Calculations on PdCu4Sb [F-43m] with BEEF-vdW yield a V/N of 14.7 Å3/atom.

Calculations on HgSbAs [R3m] with TASK yield a density of states within about 0.2 eV of the Fermi energy of 0.203 states/eV per atom and an avg. Fermi velocity v_F of 7.896 10⁵ m/s.

Calculations on Mo6Ge2P [P-62m] (on the lattice of V6Ge2P) with r²SCAN yield an avg. NN distance r_NN of 2.445 angstrom and an average distance from the Mo site to the atoms in its nearest-neighbour shell of 2.706 angstrom.

Calculations on Ru3Cu2Al5 [P2/m] with MACE-MPA-0 (machine-learned potential) yield a K_0 of 168 GPa.

With PBEsol, we obtain for LuGeS [P4/nmm] a V/N of 19.1 Å3/atom.

Calculations on ilmenite-type zinc metasilicate [R-3] (ε = -2.25% along [1-100], all other strain components zero) with rigid-ion Morse (force field) (remark: without LO-TO splitting) yield a maximum zone-center phonon frequency (no LO-TO splitting) of 941 cm^-1.

Experiment gives N2 (Pa-3) an optical gap of 8.5 eV (film, 6 K, VUV absorption). Calculations on alpha-N [Pa-3] (at 3 GPa) with DD-RSH-CAM yield a theoretical E_g^dir of 14.07 eV.

With WC, we obtain for CaLiSn [I4/mmm] (on the lattice of CaLiBi) (remark: without LO-TO splitting) a maximum zone-center phonon frequency (no LO-TO splitting) of 325 cm^-1.

Calculations on ZrNbWPd [Immm] (-1% uniaxial deformation along [010]) with r²SCAN+D3(BJ)-ATM yield a V/N of 17.1 Å3/atom.

Calculations on Co3Ni [Pm-3m] (at 4.5 GPa) with HISS yield a V/N of 11.0 Å3/atom.

Calculations on CsPbCl3 [Pm-3m] (on the lattice of CsYbCl3) with PBEsol (remark: doubtful) yield a lowest q = 0 optical phonon frequency ν_opt (minus sign if imaginary) of -42.99 cm^-1.

Calculations on NbMnFeSn [F-43m] with r²SCAN+SOC (remark: doubtful: the gap is so narrow that the bands may be inverted) yield an orientationally averaged effective hole mass (harmonic average) of 0.564 m₀.

Calculations on Ag2HgGeSe3Te [Cm] with PBEsol yield a ΔE_f of -0.14 eV/atom.

Calculations on NiAlGe [F-43m] (+1.6% uniaxial deformation along [110]) with HSEsol yield a V/N of 14.3 Å3/atom.

As measured, FeB4 (Pnnm) has a volume of 7.28 Å³/atom (diffraction). With PET-OMat-S (machine-learned potential), we obtain for FeB4 (iron tetraboride) [Immm] a V/N of 7.3 Å3/atom.

Calculations on ZrPtGe [F-43m] (-3% isotropic strain within the (001) plane) with r²SCAN-L yield an energy relative to the unstrained structure of 20.61 meV atom⁻¹ and a direction-averaged in-plane stress σ_ip (positive for tension) of -5.675 GPa.

Calculations on Ga2AlP2Sb [P3m1] with HSEsol yield a theoretical E_g^dir of 0.469 eV.

With optB86b-vdW, we obtain for TaNb [P21/m] a density of states within about 0.2 eV of the Fermi energy of 1.405 states/eV per atom and an avg. Fermi velocity v_F of 4.125 10⁵ m/s.

When unstrained NbPO5 (P4/n) is measured, the volume is 11.97 Å³/atom (diffraction). With PBEsol, we obtain for high-temperature tetragonal niobium oxide phosphate (+0.8% isotropic strain within the (100) plane) a V/N of 12.3 Å3/atom.

Calculations on Pt2SiGe3 [P3m1] with PET-OMat-S (machine-learned potential) yield a ΔE_f of -0.11 eV/atom.

Calculations on PdPt7Si4 [I-42m] with PET-OMat-S (machine-learned potential) (remark: without LO-TO splitting) yield a maximum zone-center phonon frequency (no LO-TO splitting) of 411 cm^-1.

In experiments on Cu2ZnSnSe4 (I-4), the highest zone-centre phonon is 236 cm⁻¹ (powder, Raman). With r²SCAN, we obtain for stannite CZTSe (remark: without LO-TO splitting) a maximum zone-center phonon frequency (no LO-TO splitting) of 228 cm^-1.

With RPA@r²SCAN, we obtain for ScInAl2N4 [Cm] a ΔE_f of -1.06 eV/atom.

Calculations on Y2O2BrI [P4mm] with rVV10 yield an elastic stiffness constant C33 of 32.53 GPa, an elastic stiffness constant C44 of 13.56 GPa and a Voigt-Reuss-Hill Poisson ratio ν_VRH of 0.236.